DFT results

When InGa3As3Sb [Amm2, orthorhombic] (shear strain of +1.5% between the [010] and [100] directions) is calculated with DFT-PBEsol, the lowest zone-centre optic mode frequency (negative when imaginary) is 43.55 1/cm.
When cubic double perovskite Sr2GaSbO6 is calculated with PW91, the theoretical Eg (direct) is 1.131 eV.
We ran r2SCAN+rVV10 on simple cubic antimony (0.5 GPa) and found that its theoretical bandgap is 0.0 eV. As measured, Sb (amorphous) at ambient pressure has a band gap of 0.1 eV.
When Ti2NbCo2Al3 [Pmm2, orthorhombic] ([100] axis strained uniaxially by -2.4%) is calculated with PET-OMat-S (machine-learned potential), the strain-induced change in total energy is 2.445 meV per atom and the uniaxial stress (tension positive) is -2.003 GPa.
When cubic lanthanum aluminum oxide [Pm-3m, cubic] is calculated with r2SCAN+D3(BJ) (remark: doubtful: it includes the strain energy of another functional's geometry), the ΔE relative to Cmcm is -88.74 meV per atom.
We ran DFT-PBE on La3Ge7 [Cmmm] (remark: doubtful: it includes the strain energy of another functional's geometry) and found that its formation enthalpy is -0.5 eV/atom.
When Al3PAs2 [Cm, monoclinic] is calculated with PET-OMat-S (machine-learned potential), the bulk modulus B0 is 72 GPa.
We ran PET-OMat-S (machine-learned potential) on CrTiWN3 [P3m1, trigonal] and found that its single-crystal elastic constant C44 is 103.8 GPa, its νH is 0.348, its polycrystalline longitudinal sound velocity is 6.476 km s⁻¹, its polycrystalline transverse sound velocity is 3.124 km s⁻¹ and its θD from the mean sound velocity is 493.3 K.
We ran DFT (LDA) on ordered Cd0.5Hg0.5Te [P3m1, trigonal] (remark: without LO-TO splitting) and found that its ω_max(Γ) is 158 1/cm.
When La2ScBiO6 [Fm-3m, cubic] is calculated with rSCAN (remark: doubtful: it includes the strain energy of another functional's geometry), the formation enthalpy is -2.7 eV/atom.
We ran DFT-PBEsol on GeSiC [Imm2, orthorhombic] (+2% equibiaxial strain in (001), other strain components zero) (remark: doubtful) and found that its strain-induced change in total energy is 9.728 meV per atom.
We ran DFT-PBE on Sr2MgIrO6 [Fm-3m] (+1% biaxial strain in the (111) plane) and found that its electronic DOS in a window of about ±0.2 eV centered on the Fermi energy is 0.695 states/eV per atom, its strain-induced change in total energy is 1.733 meV per atom and its mean in-plane stress σ∥ (positive = tensile) is 2.377 GPa.
We ran WC on HfTi2SnO8 [Imm2, orthorhombic] and found that its hole effective mass (harmonic mean over directions) is 1.944 m₀.
When CdPd6Au [P4/mmm, tetragonal] is calculated with SevenNet-0 (machine-learned potential), the atomic volume is 16 Å³ per atom.
When ordered CeCl1.5Br1.5 [Pm, monoclinic] ([010] axis strained uniaxially by -3.6%) is calculated with DFT-PBE, the electronic DOS in a window of about ±0.2 eV centered on the Fermi energy is 1.453 states/eV per atom, the spin polarization P close to the Fermi level is 100 %, the largest atomic spin magnetic moment is 0.986 μB, the strain-induced change in total energy is 2.508 meV per atom and the uniaxial stress (tension positive) is -0.956 GPa.
When VTaC2 [R-3m] (+3% biaxial strain in the (10-10) plane) is calculated with PW91, the electronic DOS in a window of about ±0.2 eV centered on the Fermi energy is 0.454 states/eV per atom and the average vF is 4.423 10⁵ m/s.
We ran DFT-PBEsol on CuCoNi [I4mm, tetragonal] and found that its D_calc is 9.366 g/cc, its average nearest-neighbour interatomic distance is 2.427 angstrom, its lattice parameter a is 2.464 angstrom, its unit-cell edge length c is 10.58 angstrom and its mean distance d_avg of the 14 nearest atoms from the Cu site is 2.638 angstrom.
When Zn3In2Si3N8 [Pm, monoclinic] (ε = -1.5% along [100], all other strain components zero) is calculated with DFT (LDA), the hole effective mass (harmonic mean over directions) is 0.830 m₀.
When w-aluminum nitride is calculated with vdW-DF-C09, the lowest zone-centre optic mode frequency (negative when imaginary) is 231.7 1/cm.
When Fe2Co3Ni3 [P-4m2, tetragonal] is calculated with DFT-r2SCAN, the magnetic moment per atom is 1.6 μB per atom.
When cobalt [Fm-3m, cubic] is calculated with DFT (LDA), the atomic volume is 10 Å³ per atom. Measurements on it find a volume of 11.17 Å³/atom (diffraction).
When HfVTi2O8 [Cmmm, orthorhombic] is calculated with TPSS (remark: doubtful: it includes the strain energy of another functional's geometry), the formation enthalpy is -3.0 eV/atom.
We ran DFT-PBEsol on SnPb2CGe2 [I-4m2] and found that its electronic DOS in a window of about ±0.2 eV centered on the Fermi energy is 0.291 states/eV per atom.
When Zr3Ge3N8 [Imm2] (+2% uniaxial strain along [001]) is calculated with DFT-PBE, the lattice parameter a is 5.987 angstrom, the lattice constant b is 6.275 angstrom, the unit-cell edge length c is 9.407 angstrom, the D_calc is 5.673 g/cc, the average nearest-neighbour interatomic distance is 1.986 angstrom and the smallest first-neighbour distance of zirconium is 2.055 angstrom.
When cubic perovskite calcium titanium oxide is calculated with revTPSS, the electron band mass is 0.55 m₀.
When chromium tantalate [I41md, tetragonal] (+2.4% (110) biaxial strain) is calculated with DFT-HSE06, the largest atomic spin magnetic moment is 2.902 μB.
We ran PET-OMat-S (machine-learned potential) on Hf3NbFe8 [P3m1, trigonal] and found that its lowest zone-centre optic mode frequency (negative when imaginary) is 70.33 1/cm.
When GaAl3N4 [P3m1] (-0.5% biaxial strain in the (0001) plane) is calculated with DFT-PBE, the theoretical Eg (direct) is 3.111 eV. Experiment gives GaAl3N4 (alloy, P63mc) a band gap of 5.2 eV (film, doped, 295 K, photoluminescence).
When vanadium diselenide [Imma, orthorhombic] is calculated with AM05, the electronic DOS in a window of about ±0.2 eV centered on the Fermi energy is 0.385 states/eV per atom, the spin polarization P close to the Fermi level is 96.47 % and the largest atomic spin magnetic moment is 1.184 μB.
We ran DFT-PBE on Nb3Mn2Si [Fd-3m] and found that its atomic volume is 15 Å³ per atom.
We ran DFT-PBE on CsInSn2O6 [P4/mmm] and found that its formation enthalpy is -1.3 eV/atom.
We ran PBE+D3(BJ) on cuprous aluminum chloride [P2/m, monoclinic] and found that its formation enthalpy is -1.2 eV/atom.